First-principles data

BeCN2 (I-42d), (110) surface, 10.9 Å film
functional: HSE06 hybrid DFT
theoretical minimum direct energy gap: 5.804 eV

HfTaS2Se2 (Cm)
functional: r²SCAN+SOC
N(E) within ~0.4 eV of EF: 0.330 states/eV per atom

Sc3Hf (Pmmn)
functional: DFT (PBEsol)
bulk modulus B0: 70 GPa

Ca3Pd7Ag2 (C2/m), neutral palladium-on-calcium antisite defect (Pd_{Ca}) (16-fold site), 36-atom cell
functional: HSE06 hybrid DFT
N(E) within ~0.4 eV of EF: 0.346 states/eV per atom

NbPdZn2, film with its surfaces parallel to the (110) planes, about 8 Å thick (on the ordered crystal's own axes), with Ti for the outermost Nb
functional: HSE06 hybrid DFT
remark: doubtful
E_vac − EF: 4.09 eV

Cd5HgSSe5 (R3), Sb substituting for Se (site 2 of 3), 1 in 20
functional: DFT (PBEsol)
remark: doubtful
cell spin magnetic moment: 0.239 Bohr magnetons
maximum spin magnetic moment on a single atom: 0.052 Bohr magnetons

Na3BiO4 (P2/c)
functional: r2SCAN meta-GGA
V/N: 12.9 A^3/atom
experiment: volume = 13.08 Å³/atom (diffraction)

full-Heusler FeCo2Ge, aluminum atom occupying a cobalt lattice site (Al_{Co}), 1 in 16
functional: DFT (PBEsol)
N(E) within ~0.4 eV of EF: 1.081 states/eV per atom
spin polarization near EF: -65.66 %
cell spin magnetic moment: 41.5 Bohr magnetons
maximum spin magnetic moment on a single atom: 2.804 Bohr magnetons

YbHg (Pm-3m), lutetium atom occupying an ytterbium lattice site (Lu_{Yb}), 1 in 16
functional: DFT (PBEsol)
cell parameter a: 3.659 Å
avg. dopant–NN distance (8 neighbors): 3.127 Å
volume change per atom: -0.432 %

Zr2Ir3In2 (R-3m), neutral missing iridium atom (v_{Ir}) (11-fold site), 28-atom cell, from the pure elements
functional: PET-OMat-S (machine-learned potential)
energy of formation: 1.97 eV

CaPtGa5 (P4/mmm), cadmium atom occupying a gallium lattice site (Cd_{Ga}) (12-fold site), 1 in 20
functional: r2SCAN meta-GGA
N(E) within ~0.4 eV of EF: 0.286 states/eV per atom

BaCaFeN2 (C2/m), (010) surface, 9.9 Å film
functional: r2SCAN meta-GGA
remark: not the ground state
E_surf: 0.64 J m⁻²

Ti6CuGa2 (P-62m)
functional: HSEsol
theoretical E_gap: 0.00 eV

InGa4P4As (Cm)
functional: SCAN+rVV10
electron effective mass m*: 0.09 mₑ

rhombohedral As2Te3, phosphorus atom occupying an arsenic lattice site (P_{As}), 1 in 14
functional: PBEsol+D3(BJ)
remark: doubtful: it includes the strain energy of another functional's geometry
ΔE_sub: 0.77 eV

Nb (Cccm), (001) surface, 4.8 Å film
functional: HSE12s+SOC
theoretical E_gap: 0.00 eV
experiment: bulk Nb (phase not stated): band gap = 0 eV (a metal, no gap)